Simulation summary

According to PBE, Nb2MoGeSi5 (Cm, No. 8) has a ΔHf of -0.39 eV atom⁻¹.
At the rSCAN level, Ti3Ta2Nb2N7 (R3m) shows a volume of 10.2 A^3/atom.
According to RPBE, ZrCo2 (Fd-3m, No. 227) has a DOS within ~0.2 eV of EF of 1.239 states/eV per atom.
According to PET-OMat-S (machine-learned potential), RbCsPtI6 (F-43m) has a volume of 43.8 A^3/atom.
At the PBE+D3(BJ) level, AlB5N6 (Amm2, No. 38) shows a computed bandgap energy of 2.31 eV.
At the r2SCAN level, Cr3Si-type Ta3Si shows a ΔHf of -0.29 eV atom⁻¹. As measured, Ta3Si (P42/n) has a formation enthalpy of -154 kJ/mol (298 K).
According to PET-OMAD-S (machine-learned potential), PbNb2O6 (R3, No. 146) (-1% biaxial strain in the (0001) plane) (remark: doubtful) has a strain energy of 1.764 meV/atom and an average of the two in-plane principal stresses (tension taken as positive) of -2.135 GPa.
At the LDA level, alpha-WO3 (P4/nmm, No. 129) (+1.5% biaxial strain in the (001) plane) (remark: doubtful) shows a hole effective mass (harmonic mean over directions) of 1.706 m_e.
At the PBEsol level, γ-K2CO3 shows a structural energy difference relative to the P63/mmc form of -10.74 meV/atom.
According to PBEsol, TaNb3P4 (P1) (Cm order) has a ΔE relative to the C2 configuration of 0.038 meV/atom.
According to r²SCAN+rVV10, Ca2BiTaO6 (Pmm2, No. 25) has a ΔHf of -2.60 eV atom⁻¹.
According to PET-OMAD-S (machine-learned potential), PtZnAl4 (I422) (+1.6% uniaxial strain along [001], other dimensions held) has a strain energy of 2.253 meV/atom and a uniaxial stress (tension positive) of 2.712 GPa.
At the PET-OMat-S (machine-learned potential) level, CoRu3Si8 (Pm-3m) shows an incompressibility of 153 GPa.
At the PET-MAD-S 1.6 (machine-learned potential) level, SrTiO3 (Amm2, No. 38) shows a volume of 11.9 A^3/atom. When SrTiO3 (Pm-3m) is measured, the volume is 11.85 Å³/atom (diffraction).
According to PBE0@PBE, W2MoS6 (P3m1, No. 156) has a computed smallest direct gap of 2.869 eV.
According to Stillinger-Weber (force field), ordered Cd0.5Zn0.5S0.5Se0.5 (R3m, No. 160) (+0.5% biaxial strain in the (0001) plane) (remark: without LO-TO splitting) has a highest phonon wavenumber at q = 0 (without LO–TO splitting) of 422 cm-1.
At the PET-OMat-S+D3(BJ) (machine-learned potential) level, CdMnTe2 (Cm, No. 8) shows a volume of 32.5 A^3/atom.
According to GFN1-xTB (tight binding), ordered Sn0.125Si0.875 (P-43m, No. 215) (+1.5% uniaxial strain along [110]) has a strain energy of 1.658 meV/atom and a uniaxial stress (tension positive) of 1.558 GPa.
At the TPSS level, AlPS4 (I-4, No. 82) (remark: doubtful) shows a hole effective mass (harmonic mean over directions) of 1.128 m_e.
At the PBEsol level, Sc2O3 (P-3m1) (remark: doubtful) shows a hole effective mass (harmonic mean over directions) of 0.796 m_e.
According to PBE, ordered Ba0.5Ca0.5FCl (R-3m, No. 166) (at 2 GPa) has a volume of 23.2 A^3/atom.
At the HSE06@PBE level, matlockite-type SrFCl (+2.4% biaxial strain in the (001) plane, other dimensions held) shows a computed smallest direct gap of 7.369 eV.
At the EAM (force field) level, FeCo2Pd (Pmm2, No. 25) shows an incompressibility of 166 GPa.
At the MACE-MPA-0 (machine-learned potential) level, ordered Ge0.5Si1.5C3 (Cm, No. 8) (+1% biaxial strain in the (001) plane) (remark: doubtful: this method may have relaxed the cell to another structure than the given one) shows a volume of 10.4 A^3/atom.
According to PBE, Mg4Hf2SnSiN8 (P1) has a conduction-band effective mass of 0.37 m_e.
At the PBEsol level, ordered InAs0.75Sb0.25 (Amm2, No. 38) (-4.5% biaxial strain in the (001) plane) shows a longest center-to-vertex distance in the As coordination polyhedron of 2.649 Å and an out-of-plane strain ε⊥ for the (001) orientation of 4.855 %.
At the HSE06@PBE level, orthorhombic BaBr2 (Pnma, No. 62) shows a computed smallest direct gap of 5.339 eV.
At the PBEsol+D4 level, cubic LaAlO3 (-3% uniaxial strain along [001]) shows a volume of 10.5 A^3/atom. Experiment gives unstrained LaAlO3 (Pm-3m) a volume of 11.08 Å³/atom (diffraction).
According to LDA, Hf4SO7 (P1, No. 1) (+1% uniaxial strain along [010]) has a unit cell dimension a of 5.094 Å, a b-axis length of 5.199 Å, a unit-cell edge length c of 5.301 Å, a theoretical density of 10.30 g cm⁻³, an average nearest-neighbor distance ⟨dNN⟩ of 2.089 Å and a smallest first-neighbour distance of hafnium of 1.994 Å.
According to PBE, Ag2CuSn (P3m1, No. 156) has a ΔHf of 0.15 eV atom⁻¹.
At the PBE level, La2Au4CdGe (R-3m, No. 166) (+0.8% biaxial strain in the (10-10) plane) shows a computed bandgap energy of 0.00 eV.
According to r2SCAN, a two-dimensional (2D) nanosheet of GeSe (+0.5% biaxial strain in its plane) has a strain energy of 0.102 meV/atom and a mean in-plane stress (σxx + σyy)/2 (negative in compression) of 0.253 N/m.